Calculated properties

WAlO4 (C2/m), -1% biaxial strain in the (001) plane by HSE06 -> cell parameter a 9.005 Å, b lattice parameter 5.650 Å, lattice parameter c 4.597 Å, density ρ 7.812 g/cm3, average distance from each atom to its closest neighbor 1.892 Å, smallest first-neighbour distance of oxygen 1.884 Å [experiment: WAlO4 (C2/m): a = 9.069, b = 5.705, c = 4.541 Å (X-ray diffraction, on the paper's own axes); unstrained WAlO4 (C2/m): density 7.69 g/cm³ (single crystal)]